[hybrid DFT (HSE06)] CaF₆Si (space group R3̄, no. 148): absorption edge at α = 10 μm⁻¹ = 10.99 eV, R at 589 nm = 1.703 %, 589 nm refractive index = 1.300, 589 nm extinction coefficient = 0.000, 193 nm refractive index = 1.337, 193 nm extinction coefficient = 0.000
[DFT (r2SCAN)] tetragonal perovskite F₃KMn (space group I4/mcm, no. 140), -1.5% uniaxial deformation along [001] (remark: not the ground state): total magnetic moment per atom = 1.00 μB/atom
[HSE12] Pd₆SbTe₂ (space group I4mm, no. 107): average DOS within approximately ±0.2 eV of the Fermi level = 0.293 states/eV per atom
[SevenNet-l3i5 (machine-learned potential)] Ga₂SSeTe (space group Cm, no. 8): wavenumber of the lowest-lying optical phonon at the Brillouin zone centre (negative if imaginary) = 45.81 1/cm
[PET-OMAD-S (machine-learned potential)] Zr3Bi2As (space group Cmcm): formation energy = -0.70 eV atom⁻¹
[hybrid DFT (HSE06)] Cd₃I₃Sb (space group Pm3̄m, no. 221): atomic volume = 32.5 A^3/atom
[DFT-PBEsol] Ca₃OSi (space group Imma, no. 74), +1% uniaxial deformation along [100]: calculated energy gap = 0.00 eV; vs measured: unstrained Ca3OSi (Imma): band gap 0.87 eV (powder, diffuse reflectance)
[MACE-MPA-0 (machine-learned potential)] Ba4Au2BiP (space group Pmmm): second-order elastic constant C44 = 10.37 GPa, Hill-averaged Poisson ratio = 0.283, polycrystalline longitudinal elastic wave velocity vl = 2.478 km/s, transverse acoustic velocity vT in polycrystalline form = 1.364 km/s, elastic-constant Debye temperature TD = 139.2 K
[BEEF-vdW] IrNi₁₁ (space group P6̄2m, no. 189): average DOS within approximately ±0.4 eV of the Fermi level = 1.608 states/eV per atom, spin polarisation of the electronic states near the Fermi level = -63.74 %, highest spin moment of any atom = 0.803 μB
[hybrid DFT (HSE06)] Cd₃Hg₂MgTe₆ (space group C2, no. 5): formation energy = -0.55 eV atom⁻¹
[hybrid DFT (HSE06)] CrV₈ (space group I4/mmm, no. 139), same cell size and shape as Ti₈Cr: average DOS within approximately ±0.2 eV of the Fermi level = 1.199 states/eV per atom
[TASK] Mo₂SeTe₇W₂ (space group P3m1, no. 156), +1% uniaxial deformation along [11̄00]: effective mass of electrons = 0.69 m_0
[MVS] FeNd₃Sn (space group Pm3̄m, no. 221), same cell size and shape as Sc₃FeSn (remark: doubtful): total magnetic moment per atom = 2.04 μB/atom
[hybrid DFT (HSE06)] CrFrTe₂ (space group R3̄m, no. 166): formation energy = -0.74 eV atom⁻¹
[DFT-PBEsol] Co₂Ge₂PdPt (space group Amm2, no. 38): longest center-to-vertex distance in the Ge coordination polyhedron = 2.936 angstrom
[DFT (r2SCAN)] Al₃Hf₃NiPt₂ (space group P6̄2m, no. 189), +2.4% uniaxial deformation along [0001]: atomic volume = 16.8 A^3/atom
[HSE06+D3(BJ)] C₂₀H₁₄F₄O₄ (space group P1̄, no. 2) (remark: without LO-TO splitting): ω_max(Γ) = 3261 1/cm
[DFT (r2SCAN)] CrF₂Sn₂Te₂ (space group P4̄m2, no. 115), biaxially strained by +3% in the (001) plane (remark: not the ground state): atomic volume = 23.8 A^3/atom
[DFT-PBEsol] Cs2ZnS2 (space group Ibam): effective mass of electrons = 0.27 m_0
[optPBE-vdW] CsKMg2BiSb (space group Aem2): atomic volume = 36.2 A^3/atom
[OFR2] MgNi₃O₄ (space group Pm3̄n, no. 223): atomic volume = 9.1 A^3/atom
[DFT-PBEsol] Ir₂TiYZr (space group I4̄m2, no. 119) (remark: without LO-TO splitting): ω_max(Γ) = 276 1/cm
[HSE12s+SOC] Hf2AuNiCu2In2 (space group P-4m2): calculated energy gap = 0.00 eV
[HISS+SOC] Sr2LiAuP2 (space group Pmm2) (remark: doubtful: the gap is so narrow that the bands may be inverted): effective mass of electrons = 0.65 m_0